DFT results

Crystal & Symmetry & Case & Functional & Volume [A^3/atom] & measured \\
\hline
LiGaGeSe4 & I-4 & - & r²SCAN & 24.9 & - \\
Co2PtCu8 & C2/m & - & MACE-MPA-0 (machine-learned potential) & 12.2 & - \\
LaAlS3 & R-3c & -3% strain applied along the [1-100] axis & GGA-PBEsol & 19.9 & - \\
TiZr2C2 & Immm & biaxially strained by +1% in the (001) plane & HSE & 14.5 & - \\
La4Ir3Ge & Pmm2 & at 1.5 GPa & r²SCAN & 24.3 & - \\
Hg4SnSe5 & R-3m & - & MACE-MPA-0 (machine-learned potential) & 25.1 & - \\
α-cristobalite SiO2 & P41212 & - & rigid-ion Morse (force field) & 13.3 & volume = 14.27 Å³/atom (296 K, diffraction) \\
Ta4V5 & I4/mmm & - & SG4 & 15.2 & - \\
V4Cd5O12 & C2/c & - & r2SCAN+rVV10 & 12.3 & - \\
PbSnHgSe3 & Imm2 & - & r²SCAN & 26.8 & - \\
inverse perovskite Sr3GeO & Pnma & at 6 GPa & PET-OMat-S+D3(BJ) (machine-learned potential) & 23.0 & Sr3GeO (Pnma) at ambient pressure: volume = 25.73 Å³/atom (diffraction) \\
WZ InP & - & - & SevenNet-l3i5 (machine-learned potential) & 26.5 & InP (F-43m): volume = 25.27 Å³/atom (diffraction) \\
MnFeSn & Pnma & - & MACE-MPA-0 (machine-learned potential) & 15.4 & - \\
Pb4SnSe2Te3 & R-3m & - & HSE & 31.9 & - \\
Co2Ag3Ir3 & Amm2 & - & GGA-PBEsol & 14.1 & - \\
C26H10F4S4 & P2_1/c & at 1 GPa & PET-MAD-S 1.6+D3(BJ) (machine-learned potential) & 10.6 & C26H10F4S4 (P21/c) at ambient pressure: volume = 11.46 Å³/atom (113 K, diffraction) \\
ZrPdSi & Pnma & +4.5% biaxial strain in the (001) plane & GGA-PBEsol & 17.0 & - \\
Bi4As2O3 & P-3m1 & - & rVV10 & 21.6 & - \\
HfZr2N & Immm & biaxially strained by -1.5% in the (001) plane & GGA-PBEsol & 17.3 & - \\
SrCu2SiS4 & P-42c & at 6 GPa & HSE & 19.9 & - \\
BaCuZn2 & Cmcm & +0.75% uniaxial strain along [100] & GGA-PBEsol & 22.0 & - \\
TiV3C3 & R3m & +1.5% biaxial strain in the (0001) plane & GGA-PBEsol & 10.2 & - \\
La2GeCl2 & R-3m & biaxially strained by +1.6% in the (0001) plane & PET-MAD-S 1.6+D3(BJ) (machine-learned potential) & 30.3 & - \\
Cs5AuO2Te & P4/mmm & +1.5% uniaxial strain along [001] & GGA-PBEsol & 37.9 & - \\